Calculated properties

TiSBr (F-43m) by rev-vdW-DF2 → mass per unit volume 4.10 g/cm^3, N(EF) 0.22 per eV per atom
Sn2Ti5S12 (C2/m) by HSE06 hybrid DFT → calculated band gap 0.4 eV
CuLi5Te3 (P3m1) by HSEsol → volume per atom 21 Å^3/atom
NiMnSb2 (P-3m1) by r2SCAN meta-GGA → largest local moment 3.85 μB, magnetic polarization J 0.00 T, magnitude of the spin polarization at the Fermi level 0.0 %, energy change from FM to the most stable non-FM ordering -38.5 meV per magnetic atom
Cd2Ni3F15 (P1) by r2SCAN+U → mass per unit volume 4.74 g/cm^3, signed distance to the hull of all other phases (positive above) 42 meV/atom
Pd2ThLu (Pmma) by r2SCAN meta-GGA → volume per atom 23 Å^3/atom
MgWO4 (F-43m) by r2SCAN meta-GGA → volume per atom 26 Å^3/atom; vs experimental value: MgWO4 (P2/c): volume 11.00 Å³/atom (diffraction)
Fe3Ag4O7 (R-3) by r2SCAN+U → mass per unit volume 6.63 g/cm^3
Ni2(AsO4)F (I41/amd) by r2SCAN+U → largest local moment 1.72 μB, magnetic polarization J 0.00 T, energy change from FM to the most stable non-FM ordering -8.7 meV per magnetic atom
BiHgOSeF (P4/nmm) by optB86b-vdW → E_form -1.0 eV per atom
Hf3GeC2 (P63/mmc) by r2SCAN meta-GGA → volume per atom 15 Å^3/atom
Sn4RuTi (P6222) by r2SCAN meta-GGA → mass per unit volume 8.37 g/cm^3, cohesive energy per atom 4.19 eV per atom, N(EF) 0.562 per eV per atom
Na4PdAuH4 (P4/mmm), wavelength: 633, thickness: 10 by r2SCAN meta-GGA → lowest principal plasma energy 0.45 eV, photon-energy span of the optically clear window above the lowest-lying plasmon mode 0.00 eV, optical reflectivity at a wavelength of 633 nm 47 %, localized surface plasmon resonance quality factor −ε1/ε2 at 633 nm 0.65, perceptual lightness L* 74, colour coordinate a* -5
Li2RbBr3 (Cmc21) by r2SCAN+rVV10 → volume per atom 28 Å^3/atom
inverse perovskite PbSr3N by DFT (PBE) → mass per unit volume 5.44 g/cm^3, signed distance to the hull of all other phases (positive above) -48 meV/atom, cohesive energy per atom 3.20 eV per atom, N(EF) 0.91 per eV per atom
NaCsSiO3 (R3m) by r2SCAN meta-GGA → E_form -2.3 eV per atom